Formula	Symmetry	Case	experiment	Theory	Remark	Result
SiCl₂N(CH₃)₂ adsorbate on Si-terminated RhSi(011) with the MnP structure (lattice axes b < a < c)	-	-	-	RPBE//rev-vdW-DF2	the same calculation in rev-vdW-DF2 missed its lab check	formation energy against CH₄(g), NH₃(g), SiH₄(g), HCl(g) and H₂(g) -0.20 eV
am-InGaZnO₄	-	O atom (bonded to 1 In, 1 Ga and 2 Zn; 3.93 Å from the defect) at interstitial H (charge +1; as a hydroxyl; nearest metals Ga at 2.5 Å, Zn at 2.5 Å, Zn at 2.7 Å, Ga at 2.7 Å and Ga at 2.8 Å)	-	r2SCAN meta-GGA	such values missed their lab check; a learned potential made the glass; includes a lasting rearrangement of the glass	electric quadrupole coupling constant C_Q of the O-17 nucleus -3.15 MHz; quadrupolar asymmetry parameter ηQ 0.75
a-HfO₂-coated a-Al₂O₃	-	O atom (bonded to 1 Al at 1.76 Å and 3 Hf at 1.98 to 2.77 Å; 2.2 Å from the defect's centre; 0.3 Å into the amorphous HfO2 from the interface) at an O vacancy (charge 0; 0.5 Å into the amorphous Al2O3 from the interface) in a stack	-	HSE06 ΔSCF	atoms' shifts narrowly missed their lab check; one small model of the interface	defect-induced shift in the O 1s binding energy of the same atom -0.03 eV
AlMe3 adsorbed on bare β-Si3N4(10-10)	-	coverage 0.76 per nm², reacted: split into AlCH3 (on N) and 2 × CH3 (on Si), 2 Al-C bonds opened	-	RPBE-D3//r2SCAN+rVV10	not checked against measurements; counts from the monomer, though the vapour can be largely dimers	adsorption energy of the reacted state relative to the gas-phase molecule (negative if exothermic) -7.65 eV
W (110), bare	-	reaction C6H18NSi2* + H2O → SiMe3(NHSiMe3) + OH* at a full inhibitor layer of hexamethyldisilazane (bound by SiMe3(NHSiMe3) → Si2C6H18N* + ½ H2; 2.0 per nm²), 1.48 nm² cell, gas at 10 Pa	-	transition-state theory on optB88-vdW//r2SCAN+rVV10	r2SCAN+rVV10 missed its lab check on layers' densities and losses; a higher saddle may lie on the way; includes a rearrangement of the surface; some of the layer's molecules broke further as it was packed; the loss may only thin the layer	log10 of the net rate per site in s⁻¹ at 150 °C, ignoring competing reactions 2.7; log10 of the net rate per site in s⁻¹ at 250 °C, ignoring competing reactions 2.7; log10 of the net rate per site in s⁻¹ at 350 °C, ignoring competing reactions 2.8; log10 of the net rate per site in s⁻¹ at 450 °C, ignoring competing reactions 2.9
gas-phase dissociation BBr3(SMe2)⁺ (in loosely held pieces) → BBr2(SMe2)⁺ + Br	-	-	-	ωB97M-V//ωB97X-D3(BJ)	not checked against measurements; DFT may falsely share the charge between the ion's pieces	E_diss at 0 K 0.58 eV
4H-SiC	-	P on the C site (P_{C}), in its lowest form at each charge	-	DD-r2SCAN	not checked against measurements	relaxation volume ΔV_rel of the +1 charge state, Fermi energy at the valence band edge 11.6 Å^3; relaxation volume in charge state +1 with the Fermi level at the conduction band minimum 12.1 Å^3; slope of defect formation energy vs. (001) biaxial tensile strain, charge state +1, Fermi level at VBM -343 meV/%; linear coefficient of E_f(ε) for uniaxial stress in the [100] direction, ε > 0 in tension, charge state +1, εF at the VBM -137 meV/%
amorphous phase of In-Ga-Zn-O with 2:2:1 cation stoichiometry	-	O atom (neighbours Ga at 1.81 Å (which has 4 O), Zn at 2.00 Å (5 O), In at 2.15 Å (6 O), In at 2.51 Å (6 O)), defect-free, quenched sample 8	-	r2SCAN ΔSCF	not checked against measurements; a learned potential made the glass	O 1s BE shift vs. mean O BE of the defect-free film -0.12 eV
gas-phase ion-pair formation e⁻ + GaMe3(C2H4) → GaMe3⁻ + C2H4⁺ + e⁻	-	-	-	r2SCAN-D4//ωB97X-D3(BJ)	not checked against measurements	thermodynamic energy threshold E_thr at 0 K 10.46 eV
clean (100)-oriented TiN surface	-	(2,4-dimethylpentadienyl)(ethylcyclopentadienyl)ruthenium adsorbed on a full inhibitor layer of acetylacetone (enol) (bound by Hacac → C5H7O2* + ½ H2; 3.4 per nm²), less one molecule per cell,, 1.78 nm² cell, gas at 10 Pa	-	transition-state theory on r2SCAN+rVV10	not checked against measurements; its electronic state is in doubt; with estimated vibrations	base-10 logarithm of the equilibrium fractional coverage of the intact adsorbate at 250 °C, without reactions -10.1
amorphous In-Ga-Zn oxide (In:Ga:Zn = 1:2:1)	-	interstitial H (charge 0; as H on metal; nearest metals Zn at 1.8 Å, Ga at 2.5 Å, Ga at 2.9 Å, Ga at 3.0 Å and Ga at 3.1 Å)	-	r2SCAN meta-GGA	not checked against measurements; a learned potential made the glass; this form is never the stable one in HSE06	In, Ga and H hyperfine-induced ESR width (SD of the full spectrum about its centre) 20.3 mT; rms width of the whole ESR spectrum from In, Ga and H hyperfine coupling with the dominant nucleus omitted 3.5 mT; spin participation ratio (as a fraction of a cell of about 170 atoms) 0.027
O at the Σ9 (111)/(-1-15)[1-10] asymmetric tilt grain boundary in fcc Cu	-	most stable interstitial site, one solute atom per 1.00 nm²	-	r2SCAN meta-GGA	this method missed its lab check	segregation energy relative to an interstitial site in bulk Cu (negative = favorable segregation) -0.83 eV
HfO₂ in non-crystalline form	-	reaction Hf-O + H2O → Hf-OH + H-O of one molecule with one Hf-O bond, at the bond with the lowest transition state found	-	r2SCAN on r2SCAN+rVV10 geometries	barely checked against measurements; a learned potential made the glass; probably about 0.2 eV too low, to judge by coupled cluster on molecules; the search is unsure in glasses with a metal; the molecule may have easier ways to react; the attacked bond doesn't fully break	Ea (from the molecule's lowest state next to the bond) 0.21 eV
amorphous phase of In-Ga-Zn-O with 1:3:6 cation stoichiometry	-	Ga atom (bonded to 4 O; 3.81 Å from the defect) at an O vacancy holding one H (charge +1; as H on metal; the missing O was bonded to 1 Ga and 2 Zn; nearest metals Ga at 1.8 Å, Zn at 1.9 Å, Zn at 2.3 Å, Zn at 2.6 Å and Ga at 3.3 Å)	-	r2SCAN meta-GGA	such values missed their lab check; a learned potential made the glass	NQCC C_Q for Ga-71 -22.2 MHz; quadrupolar asymmetry parameter ηQ 0.87
interstitial H₂ in amorphous In-Zn-O (In:Zn = 1:3)	-	Fermi level at the conduction band minimum, against H2 gas	-	HSE06 hybrid DFT	a learned potential made the glass; not checked against measurements	standard deviation of the formation energy of intact H₂ over void-adjacent sites in charge state 0 0.24 eV
low-cristobalite SiO₂ (101) facet terminated by single silanols at 4.9/nm²	-	C atom (in CH3Cl2HfO; bonded to 3 H and O) of the adsorbed product of the step O-HfCl3* + MeOH → O-HfCl2(OMe)* + HCl (earlier: HfCl4 binds at O-H and loses Cl as HCl), coverage 0.61 per nm²	-	PBEsol ΔSCF on r2SCAN+rVV10 geometries	not checked against measurements; the product may have lower forms	C 1s binding energy shift relative to C bonded to 3 H and O in gas-phase methanol -0.57 eV
Si(001)-(2×1)-H surface with SB steps (unrebonded)	-	reaction SiH3(g) + H* → SiH4(g) (abstraction by a radical) at a surface Si atom at a step's edge, 4.73 nm² cell	-	RPBE//r2SCAN+rVV10	r2SCAN+rVV10 missed its lab check on barriers; a barrierless path may exist	TS energy vs. separated reactants 0.20 eV; Eb,rev referenced to the adsorbed products 0.56 eV
ethylenediamine adsorbed on hydroxylated α-Al2O3(0001), with 15.3 bridging OH per nm²	-	coverage 0.73 per nm², intact	-	r2SCAN+rVV10	-	sum of the net atomic Bader charges over the adsorbate 0.05 e; E_vac(after adsorption) − E_vac(before adsorption) -0.43 eV
Ir(CH2CHCH2)(CH2CCH2) adsorbed on Ir(211)	-	-	-	rev-vdW-DF2	-	Bader net charge Q_ads -0.23 e; work function change upon adsorption at one adsorbate per 1.09 nm² -0.96 eV; upper end of the adsorbate's harmonic vibrational spectrum 3078 cm⁻¹
Al₂Cu	I4/mcm	Ga on the Cu site (Ga_{Cu}), rich limits set by the pure elements or spontaneous vacancies, ignoring other compounds	-	RPBE on r2SCAN geometries	not checked against measurements	Ga impurity formation energy in the Cu-rich limit, referenced to bulk Ga 0.68 eV; Ga impurity formation energy in the Al-rich limit, referenced to bulk Ga 0.23 eV
a rearranged form of fluorinated rutile TiO2(110), with terminal F and bridging F, after replacing 1.7 O per nm² by 2 F each	-	1.15 nm² cell	-	r2SCAN+rVV10	a rebuilt layer, which a real surface needn't reach; from a provisional projection; sensitive to the slab's thickness	mean ICOHP of the intact back bonds to F, O before the modification (lifted surface Ti bonded to 2 F of the added atoms) -3.51 eV; mean ICOHP of the intact back bonds to F, O after the modification (lifted surface Ti bonded to 2 F of the added atoms) -3.65 eV
CdPt₂Sr₂	Immm	r2SCAN structure, axes a < b < c	-	LAK + Boltzmann transport with a constant mean free path	not checked against measurements	orbital contribution to the transverse MR ratio (3-axis avg., B·λ = 100 T·nm) 0.89 %; orbital contribution to the transverse MR ratio (3-axis avg., B·λ = 1000 T·nm) 30 %; longitudinal orbital MR (three-axis average, field × mean free path = 100 T nm) 0.42 %; longitudinal orbital MR (three-axis average, field × mean free path = 1000 T nm) 12 %
ZrAl₃	I4/mmm	Ru on the Zr site (Ru_{Zr}), D023 structure	-	DFT (PBEsol)	not checked against measurements	E_f − E_f,min for Ru sites, Al-rich limit bounded by zero native defect formation energy 0.00 eV; E_f − E_f,min for Ru sites, Zr-rich limit bounded by zero native defect formation energy 1.95 eV; E_f − E_f,min for Ru sites at mid-range chemical potentials 0.22 eV
PdBr₂	C2/c	-	volume = 27.39 Å³/atom (diffraction)	rev-vdW-DF2	has imaginary modes	V/N 27.8 Å³/atom
bare Ru(0001) vs. methylated amorphous SiO₂ standing in for SiOCH, σ(Si-CH₃) = 2.8 nm⁻², σ(OH) = 1.4 nm⁻²	-	initial uptake of bis(acetylacetonato)dicarbonylruthenium after the inhibitor (dimethylamino)trimethylsilane (100 Pa; a full layer wherever it stays), precursor at 10 Pa	-	transition-state theory on rev-vdW-DF2//r2SCAN+rVV10 (no better than guessing on published processes)	this method missed its lab check on sticking probabilities; first steps on ideal surfaces, not a film's selectivity; one patch of a glass that a learned potential made; the limits are for a further step that takes 1 s or no time; the slab may have a lower form; this approach missed its lab check on selectivity; uptake on Ru(0001) is rough; uptake on SiOCH is rough	lower limit of log10 r_uptake(Ru(0001)) − log10 r_uptake(SiOCH) at 150 °C 13.3; lower limit of log10 r_uptake(Ru(0001)) − log10 r_uptake(SiOCH) at 250 °C 9.9; lower limit of log10 r_uptake(Ru(0001)) − log10 r_uptake(SiOCH) at 350 °C 6.3; upper limit of log10 of the uptake rate on Ru(0001) over that on SiOCH at 150 °C 14.5; upper limit of log10 of the uptake rate on Ru(0001) over that on SiOCH at 250 °C 11.7; upper limit of log10 of the uptake rate on Ru(0001) over that on SiOCH at 350 °C 9.8
adlayer of NH on the Si-terminated (110) surface of Mo₅Si₃	-	1.01 nm² cell	-	optB88-vdW//rev-vdW-DF2	not checked against measurements; the surface itself rearranges; at best metastable in rev-vdW-DF2	average formation energy per adsorbed species at 19.9 per square nanometre, relative to NH₃ and H₂ in the gas phase 0.07 eV
O vacancy capturing one H in amorphous Ga-Zn-O (Ga:Zn = 1:5)	-	-	-	r2SCAN meta-GGA	a learned potential made the glass; not checked against measurements; leaves out levels buried in the valence band; some of its traps are shallow in r2SCAN, and may ionise in a larger cell	standard deviation across sites of the occupied Kohn–Sham defect state energy, in the -1 charge state 0.34 eV
Ru(0001), with a quarter layer of O in hcp hollows (2×2)	-	surface Ru atom (bonded to 9 Ru, and to F of the adsorbate; 1.2 Å below the adsorbate-free surface's top heavy atom) beside reacted CF2 (split into CF (on Ru) and F (on Ru)), coverage 0.99 per nm²	-	RPBE ΔSCF on r2SCAN+rVV10 geometries	its lab check passed, but had no case like this; other products may be lower	Ru 3d5/2 core-level binding energy relative to EF (calibrated against one experimental peak) 279.78 eV; ruthenium 3d5/2 core-electron binding energy shift (ΔCEBE) from the same level in the substrate -0.22 eV
Ce-doped t-HfO₂ (P42/nmc, 6.25% Ce on cation sites)	-	stress-free, one quasi-random Hf30Ce2O64 cell	-	HSE06 hybrid DFT	not checked against measurements	one third of the trace of the optical dielectric tensor 4.54
an intermediate of the gas-phase oxidative addition Rh(acac)(CO) + SiH2Cl2 → Rh(SiH2Cl)(acac)Cl(CO)	-	singlet, with both the old and the new bonds; acac: acetylacetonate	-	ωB97M-V//ωB97X-D3(BJ)	not checked against measurements	relative enthalpy ΔH at 298 K (isolated reactants taken as zero) -85.9 kJ mol⁻¹
2H-WS₂	-	Y on the W site (Y_{W}), in the growth that favours it most, with chemical potentials relative to the elements of -5.95 eV for Y and -2.58 eV for W	-	r2SCAN+rVV10 with HSE06 band edges	the defect may not keep this charge in a larger cell; not checked against measurements	formation energy in the +1 charge state with the Fermi level at the valence band maximum 4.37 eV
Si4O5N2 on Si(001)	-	Si dangling bond (backed by three Si, a model of the Pb1 centre) with added SH near the interface, 1.1 Å into the Si from interface 2	-	r2SCAN meta-GGA	one site in one model; one charge is only metastable; a lower structure may be missing; the same calculation in HSE06 missed its lab check	ε(+1/0) − E_VBM, Si -0.32 eV